[HSE] RhCoAl₂ [Fm3̄m], (1 1 0) facet, t_film = 8.2 Å: calculated band gap = 0.00 eV
[GGA-PBEsol] ZrTiSb2 [P21]: bulk modulus = 114 GPa
[r²SCAN] beta-Li₃TaO₄: lattice constant a = 8.481 Å, lattice constant b = 8.496 Å, lattice constant c = 9.280 Å, β of the conventional cell = 117.1 ° [expt.: a = 8.508, b = 8.516, c = 9.338 Å (diffraction, on the paper's own axes)]
[HSE] CsHIF₇ [P1̄]: lattice constant a = 5.579 Å, lattice constant b = 8.400 Å, lattice constant c = 8.775 Å [expt.: a = 5.303, b = 8.163, c = 8.437 Å (120 K, X-ray diffraction, on the paper's own axes)]
[SCAN] MgCu9Sn2 [R-3m], Zn substituting for Cu (site 1 of 3), 11.1% Zn: density of states within about 0.4 eV of the Fermi level = 0.298 states/eV per atom
[r²SCAN] SiC [Imm2], V(Si)× (site 3 of 3), 30 atoms per supercell: largest shift of a host atom = 0.299 Å
[HSE] Ta₂Nb₂C₃ [R3̄m] (remark: doubtful: it includes the strain energy of another functional's geometry): energy of formation = -0.71 eV per atom
[DFT-LDA] SrPb₂Te₃ [P3̄m1], (101̄0) facet, t_film = 11.9 Å: ionization potential = 4.88 eV
[GGA-PBEsol] YCu₃P₂ [P1̄], V(Y)×, 24 atoms per supercell: density of states within about 0.4 eV of the Fermi level = 0.233 states/eV per atom
[GGA-PBEsol] HfZr₂Ag, thin (110)-oriented layer, ~9 Å thick, outermost Zr replaced by Ti: mean distance to the nearest neighbour = 2.873 Å, height between the outermost atoms = 6.492 Å, distance from a replaced site to the nearest atom of the rest of the film = 2.827 Å
[HSE] Cd₃Zn₃S₄Te₂ [P3m1], V(Te)× (site 2 of 2), 36-atom host supercell, chemical potentials taken from the elemental phases: defect formation energy = 3.34 eV
[HSE] SrLaZn2Si2 [P-3m1], (11-20) surface, 4.2 Å film: work function = 2.97 eV
[HSE] RbCl [R3m], Se(Cl) (site 2 of 2), 1 out of 14: lattice constant a = 4.649 Å, lattice constant c = 24.04 Å, mean distance from the doped site to its 6 nearest neighbours = 3.448 Å, change in volume per atom = 1.604 %
[r²SCAN+D3(BJ)-ATM] SiO2 [Cmc21], H substituting for O (site 2 of 5), 1 in 16: net spin moment of the cell = 1 μB, largest spin moment on one atom = 0.099 μB
[r²SCAN+SOC] Sc₆ZrS₈ [Fm3̄m], Sᵢ×, 30-atom host supercell, chemical potentials taken from the elemental phases (remark: doubtful: it includes the strain energy of another functional's geometry): defect formation energy = 2.28 eV
[DFT-LDA] BaMnP₂S₈ [P3̄], (112̄0) facet, t_film = 8.7 Å (remark: doubtful): net moment = 0.28 μB per atom
[BEEF-vdW] Cs₄Pb₂Cl₄IBr₃ [Amm2]: hole mass (harmonic mean over directions) = 0.593 m_e, energy of mixing from Cs2PbCl2Br2 and Cs2PbCl2I2 in the I4/mmm structure = 1.816 meV/atom
[TM] L12 VRh₃, In(V), 1 out of 8: density of states within about 0.4 eV of the Fermi level = 0.749 states/eV per atom
[TASK] BaEr2NiO5 [Immm]: largest spin moment on one atom = 2.845 μB [expt.: ordered moment = 7.9 μB (for Er, 4 K, neutron powder diffraction)]
[DFT-LDA] Pd₂Zn₃Al₂ [C2/m], (1 0 0) facet, t_film = 8.7 Å (remark: doubtful: it includes the strain energy of another functional's geometry): surface energy = 1.70 J/m²
[GAM] CsKO [C2/m], (0 0 1) facet, t_film = 13.5 Å: ionization potential = 2.03 eV
[DFT-LDA] TiNiC [P6̄2m], B(C) (next to 3 Ni and 6 Ti), 1 out of 9 (remark: doubtful: it includes the strain energy of another functional's geometry): substitution energy = -0.27 eV
[HSE] W₂Ru₃Co₃ [P6̄m2], W(Co)×, 24 atoms per supercell: density of states within about 0.4 eV of the Fermi level = 0.541 states/eV per atom
[r²SCAN] ScSbO₄ [I4₁md], Sn(Sb), 1 out of 4: substitution energy = 1.35 eV
[r²SCAN] FeRuAg₂O₈ [I4̄]: net moment = 0.15 μB per atom
[HSE06+D3] PtSe2 [R-3m]: volume = 22.6 Å³ per atom [expt.: PtSe2 (P-3m1): volume = 20.18 Å³/atom (diffraction)]
[GGA-PBEsol] NiCu₃O₆ [Cmmm], Cd(Cu) (site 1 of 2), 1 out of 9: density of states within about 0.4 eV of the Fermi level = 0.744 states/eV per atom, spin polarisation near the Fermi level = -7.75 %, net spin moment of the cell = 3.065 μB, largest spin moment on one atom = 0.446 μB
[GGA-PBEsol] MgZn₂O₃ [C222₁], (1 1 0) facet, t_film = 8.6 Å: ionization potential = 6.12 eV
[DFT-LDA] Zr₂BTe [P6₃/mmc], V(Te)×, 32-atom host supercell, chemical potentials taken from the elemental phases (remark: doubtful: it includes the strain energy of another functional's geometry): defect formation energy = 3.83 eV
[vdW-DF-cx] Y₂OsNiGe₄ [Pm]: density of states within about 0.4 eV of the Fermi level = 0.509 states/eV per atom
[rSCAN] ZnAl₂O₄ spinel, Rh(Al), 1 out of 8 (remark: doubtful: it includes the strain energy of another functional's geometry): substitution energy = 6.21 eV
[GGA-PBEsol] PrAl₂Si₂ [P3̄m1], (101̄1) facet, t_film = 12.7 Å: density of states within about 0.2 eV of the Fermi level = 1.521 states/eV per atom, spin polarisation near the Fermi level = 80.59 %, largest spin moment on one atom = 2.130 μB